DFT results

rhombohedral Pd₃Bi₂S₂ in R3̄m | LAK (remark: doubtful: it includes the strain energy of another functional's geometry) | ΔHf: -0.21 eV per atom
monoclinic In₅PAs₂Sb₂ in Cm | PBE | ΔHf: -0.17 eV per atom
rhombohedral ScCl in R3̄m | PBE+D3(BJ) | density of states within about 0.2 eV of the Fermi energy: 1.741 states/eV per atom | ⟨vF⟩: 0.926 10⁵ m/s | ħω_p (directional average): 1.671 eV | in-plane Drude plasma frequency: 1.956 eV | Drude ħω_p (c-axis component): 0.849 eV | ρ0λ averaged over transport directions: 19.96 10⁻¹⁶ Ω m²
monoclinic Pd₃IrPt₂Ge₃ in Pm, (010) in-plane biaxial strain of +3% | PBE | density of states within about 0.2 eV of the Fermi energy: 0.377 states/eV per atom
rhombohedral BiAlO₃ in R3m, (0001) in-plane biaxial strain of +1.5% | PET-OMat-S (machine-learned potential) | strain-induced change in total energy: 5.426 meV atom⁻¹ | mean in-plane normal stress in the tension-positive convention: 4.867 GPa
orthorhombic SnGeSi₂O₈ in Pmmm, under uniaxial strain of +1.6% in the [010] direction | LDA | hole conductivity effective mass (directional harmonic mean): 1.442 m_0
monoclinic Mn₃PtNi₈ in C2/m | MACE-MPA-0 (machine-learned potential) | bulk modulus K: 191 GPa
CaCuP in P63/mmc | PBEsol (remark: without LO-TO splitting) | highest optical phonon frequency at Γ: 311 cm-1
YGa5N6 in P2/m | PBEsol | density: 7.018 g/cc | ⟨dNN⟩: 2.093 angstrom | lattice parameter a: 5.305 angstrom | b lattice parameter: 3.098 angstrom | c: 7.508 angstrom | β (conventional cell): 90.47 deg
rock-salt CdS in Fm-3m | PET-OMat-S (machine-learned potential) | bulk modulus K: 66 GPa; vs measured: CdS (P63mc): bulk modulus 60.7 GPa
orthorhombic CuInPI in I2₁2₁2₁, (100) in-plane biaxial strain of +3% | PBEsol | maximum first-shell I–neighbour separation r_max: 3.042 angstrom | out-of-plane strain ε⊥ for the (100) orientation: -3.978 %
tetragonal Nb₅As₄ in I4/m | SCAN | density of states within about 0.2 eV of the Fermi energy: 0.389 states/eV per atom
Mn2AuZn in P4/mmm | PBE (remark: not the ground state) | net spin moment: 1.89 μ_B/atom
hexagonal Fe₇Ni in P6̄m2, under uniaxial strain of -2% in the [0001] direction | PBEsol | net spin moment: 0.17 μ_B/atom
cubic NiV₂ in Fm3̄m | AM05 | ΔHf: 0.56 eV per atom
orthorhombic BaTiO₃ in Amm2, under uniaxial strain of +0.75% in the [001] direction | LDA | calculated direct band gap: 2.225 eV; vs measured: unstrained BaTiO3 (tetragonal, P4mm): smallest direct gap 3.13 eV (single crystal, 298 K, from k^2 extrapolation, optical absorption edge)